First-principles data

Compound, Symmetry, System, Theory, Remark, Result, lab value
Au₃Mg intermetallic, I4/mmm, [001] axis strained uniaxially by +1%, r2SCAN, -, density of states within about 0.2 eV of the Fermi energy 0.282 states/eV per atom; average Fermi velocity 12.17 10⁵ m/s; strain energy 0.247 meV atom⁻¹; applied uniaxial stress (σ > 0 for tension) 0.531 GPa, -
YIn3Ge4O14, R-3m, -, LAK, -, hole effective mass (harmonic mean over directions) 1.532 mₑ, -
CaVCrB₆ (calcium vanadium chromium boride), Imm2, -, HSE12s, -, theoretical band gap 0.00 eV, -
Sc3ZrNi2, P4/mmm, on the lattice of Sc3ZrPd2, SOGGA11, -, theoretical band gap 0.00 eV, -
C3H5ClN2S, P21/c, -, MACE-MPA-0+D3(BJ) (machine-learned potential), doubtful: it relaxed to a cell whose proportions differ from the given one's by over 8%, G_VRH 5.45 GPa; VRH Young's modulus 14.55 GPa; Poisson's ratio (Hill) 0.336, -
Li₂MgSnTe₄ (lithium magnesium tin telluride), I-4, -, HSE06, -, a 6.482 angstrom; unit-cell edge length c 12.51 angstrom; volumetric mass density 4.215 g/cm³; average nearest-neighbour interatomic distance 2.758 angstrom, -
Fe₂Cr₃O₁₂ (iron chromium oxide), P2₁/c, -, HSE06, not the ground state, magnetization M 0.59 μB/atom, -
Mg3BN3, P4/mmm, "+1.5% biaxial strain in the (100) plane, other dimensions held", GW (G₀W₀@r2SCAN), -, theoretical lowest direct bandgap 1.964 eV, -
H4CoO2Br2, C2/m, -, HSE06, -, magnetization M 0.33 μB/atom, -
C₈H₆BrN₃O₂, P-1, "+2.4% biaxial strain parallel to (001), zero out-of-plane strain", LDA, -, theoretical lowest direct bandgap 2.983 eV, -
CsCl-type RhIn, Pm-3m, +0.5% uniaxial strain along [111], SevenNet-l3i5 (machine-learned potential), -, atomic volume 17.1 Å3/atom, unstrained RhIn (Pm-3m): volume 16.32 Å³/atom (diffraction)
Pb4Cd2Se5Te, P-3m1, -, PET-OMat-S (machine-learned potential), -, second-order elastic constant C44 24.64 GPa; Poisson's ratio (Hill) 0.318; polycrystalline longitudinal sound velocity 3.106 km s⁻¹; shear sound speed (polycrystalline) 1.603 km s⁻¹; Debye temperature from elastic constants 174.5 K, -
1T-platinum(IV) sulfide, P-3m1, -, LDA, doubtful: it relaxed to a cell whose proportions differ from the given one's by over 8%, atomic volume 16.6 Å3/atom, volume 18.26 Å³/atom (diffraction)
Pt₂CoPdNi₄Si₄, Amm2, "+1% biaxial strain parallel to (001), zero out-of-plane strain", PET-OMat-S (machine-learned potential), -, strain energy 3.197 meV atom⁻¹; mean biaxial stress (tension positive) 3.998 GPa, -
TiCuGa₂ intermetallic, Cmcm, -, HSE06, -, density of states within about 0.2 eV of the Fermi energy 0.423 states/eV per atom, -
NaAg2AlF6, Fm-3m, at 4.5 GPa, HSE06, -, a 7.837 angstrom; volumetric mass density 5.239 g/cm³; average nearest-neighbour interatomic distance 2.021 angstrom; minimum first-shell coordination distance d_min of F 1.789 angstrom; first-shell F bond distance (max.) 1.789 angstrom; volumetric change -5.997 %, -